Formula & Symmetry & Case & Theory & Remark & Result & measured \\
\hline
hafnium titanium carbide Hf₄TiC₅ & I4/m, #87 & substitutional Sc impurity at the Ti site (Sc_Ti), 1 in 4 & r2SCAN+SOC & - & electronic DOS in a window of about ±0.4 eV centered on the Fermi energy 0.144 states/eV per atom & - \\
ZrRh8Sb2 & Immm & neutral H interstitial, 33-atom cell & OFR2 & - & electronic DOS in a window of about ±0.4 eV centered on the Fermi energy 0.767 states/eV per atom & - \\
indium aluminum gallium phosphide In₃AlGaP₅ & C222₁, #20 & - & SevenNet-0 (machine-learned potential) & - & polycrystalline longitudinal sound velocity 4.970 km s⁻¹; polycrystalline transverse sound velocity 2.638 km s⁻¹; Θ_D (elastic) 304.4 K & - \\
yttrium scandium phosphide YSc₅P₆ & C2/m, #12 & (010) slab, 16.9 Å film & hybrid DFT (HSE06) & - & electronic DOS in a window of about ±0.2 eV centered on the Fermi energy 0.124 states/eV per atom & - \\
barium ruthenium oxide BaRu₂O₆ & Pbam, #55 & (100) slab, 6.0 Å film & SCAN+rVV10 & doubtful: it includes the strain energy of another functional's geometry & surface formation energy 1.01 J m⁻² & - \\
CsKZn2As2 & P-3m1 & (11-20) surface, 8.4 Å film & hybrid DFT (HSE06) & - & calculated energy gap 1.72 eV & - \\
barium palladium tin phosphide Ba₂Pd₆SnP & R3̄m, #166 & neutral antisite Sn on the Pd sublattice (Sn_Pd), 30-atom cell & DFT (r2SCAN) & doubtful: the average over energy may be far from the value at the Fermi level itself, and can even change the other way & electronic DOS in a window of about ±0.4 eV centered on the Fermi energy 0.388 states/eV per atom & - \\
cadmium arsenide CdAs₂ & I4₁22, #98 & substitutional Cu impurity at the Cd site (Cu_Cd), 1 in 8 & DFT (PBEsol) & - & calculated largest E_g near the Fermi energy 0.303 eV; calculated ε(lowest unoccupied) − ε(highest occupied) 0.000 eV & undoped CdAs2 (I4122): band gap = 1.0 eV (approximate value, crystalline) \\
TaMo3Se8 & P-6m2 & Bi substituting for Se (site 3 of 4), 12.5% Bi & vdW-DF-C09 & - & electronic DOS in a window of about ±0.4 eV centered on the Fermi energy 0.351 states/eV per atom & - \\
strontium ruthenium aluminum oxide Sr₂RuAlO₆ & Fm3̄m, #225 & neutral Al vacancy (V_Al), 40-atom cell & DFT (PBEsol) & not the ground state; doubtful & net spin magnetization integrated over the cell 5.099 μB; max. atomic spin moment m_s 0.911 μB & - \\
Ge₃N₄ & P31c, #159 & substitutional Cr impurity at the Ge site (Cr_Ge) (site 2 of 2), 1 in 12 & r2SCAN+rVV10 & - & net spin magnetization integrated over the cell 2 μB; max. atomic spin moment m_s 1.632 μB & - \\
L12 Pt₃Zr & Pm3̄m, #221 & - & EAM (force field) & - & V/N 17.5 Å³/atom & volume = 15.88 Å³/atom (diffraction) \\